Computed values

With r2SCAN meta-GGA, we obtain for tetragonal KCu<sub>4</sub>S<sub>3</sub> [P4/mmm] a shear modulus μ of 21 GPa and a Young modulus of 57 GPa.
Calculations on a (411) slab of tetragonal NbRh<sub>4</sub>Pt<sub>4</sub> [I4/mmm] with r2SCAN meta-GGA yield a surface energy σ of 2.3 J m⁻².
In the lab, ZrS (P4/nmm) shows a volume of 19.88 Å³/atom (diffraction). Calculations on tetragonal ZrS [P4/nmm] with r2SCAN meta-GGA yield a mean atomic volume of 18 Å³ per atom.
Calculations on a (101) slab of monoclinic LaBi<sub>3</sub>S<sub>6</sub> [P2<sub>1</sub>/m] with r2SCAN+rVV10 yield a surface energy σ of 0.4 J m⁻².
Calculations on a (001) slab of tetragonal Zr<sub>3</sub>Tc<sub>2</sub>Zn [P4/mmm] with r2SCAN meta-GGA yield a surface energy σ of 1.6 J m⁻².
Calculations on a (0001) slab of hexagonal HfNbInC [P6<sub>3</sub>mc] with r2SCAN meta-GGA yield a surface energy σ of 1.9 J m⁻².
Calculations on Ca3Zn2Ge3 [Cmcm] with r2SCAN meta-GGA yield a magnetization M of 0.0 μB per atom.
Calculations on monoclinic AlNbO<sub>4</sub> [C2/m] with AFQMC on cohesion (with the RPA's size correction) yield a cohesive energy from auxiliary-field quantum Monte Carlo of 6.63 eV per atom and a correlation share of E<sub>coh</sub> of 38 %.
In the lab, InP (F-43m) shows a band gap of 1.42 eV (zincblende, 0 K). With HSE06 hybrid DFT, we obtain for zinc-blende InP [F-43m] a calculated direct gap E<sub>g</sub>^dir of 1.42 eV.
Calculations on a (001) slab of tetragonal FePt<sub>2</sub>Be [I4/mmm] with r2SCAN meta-GGA yield a surface energy σ of 2.0 J m⁻².
With r2SCAN+rVV10, we obtain for tetragonal AlPS<sub>4</sub> [P-42c] a ρ of 2.15 g/cc, an energy relative to competing phases of -16 meV/atom and a crystal binding energy relative to isolated atoms of 3.94 eV per atom.
Calculations on tetragonal SrCl<sub>2</sub>F<sub>8</sub> [I422] with r2SCAN+rVV10 yield a magnetization M of 0.0 μB per atom.
With r2SCAN meta-GGA, we obtain for MnCo6Al5 [Cmmm] a heat of formation of -0.5 eV per atom.
With r2SCAN meta-GGA, we obtain for orthorhombic Sc<sub>2</sub>Pd<sub>5</sub>Al [Pbam] an incompressibility of 150 GPa.
Calculations on a (111) slab of antifluorite K<sub>2</sub>S with r2SCAN+rVV10 yield a VBM depth below vacuum of 3.4 eV.
Calculations on rock-salt LiCl [Fm-3m] with r2SCAN+rVV10 yield a magnetization M of 0.0 μB per atom.
Calculations on a (001) slab of tetragonal MgCdZn<sub>2</sub>Se<sub>4</sub> [I-42m] with r2SCAN meta-GGA yield a surface energy σ of 0.5 J m⁻².
Calculations on a (12-32) slab of rhombohedral ZrNb<sub>7</sub> [R-3m] with r2SCAN meta-GGA yield a surface energy σ of 2.3 J m⁻².
With AFQMC on cohesion (with the RPA's size correction), we obtain for monoclinic Sr<sub>3</sub>Al<sub>2</sub>O<sub>6</sub> [C2/m] a cohesive energy from auxiliary-field quantum Monte Carlo of 5.598 eV per atom and a correlation share of E<sub>coh</sub> of 32 %.
Calculations on a (001) slab of monoclinic Ge(SeO<sub>3</sub>)<sub>2</sub> [P2<sub>1</sub>/c] with r2SCAN meta-GGA yield a surface energy σ of 0.7 J m⁻².
With HSE06 hybrid DFT, we obtain for NaLa2OsO6 [P21/c] a heat of formation of -2.5 eV per atom.
With r2SCAN+rVV10, we obtain for a (151) slab of orthorhombic FeIr<sub>5</sub> [Cmmm] a work function φ of 5.2 eV.
With r2SCAN meta-GGA, we obtain for orthorhombic Nb<sub>2</sub>VSnH [Ama2] a ρ of 8.12 g/cc, an energy relative to competing phases of 25 meV/atom, a crystal binding energy relative to isolated atoms of 4.87 eV per atom and an electronic DOS g(E<sub>F</sub>) of 0.28 per eV per atom.
With r2SCAN meta-GGA, we obtain for trigonal Ca<sub>6</sub>N<sub>3</sub>ClF<sub>2</sub> [P-3m1] a ρ of 3.00 g/cc, an energy relative to competing phases of 6 meV/atom and a crystal binding energy relative to isolated atoms of 4.61 eV per atom.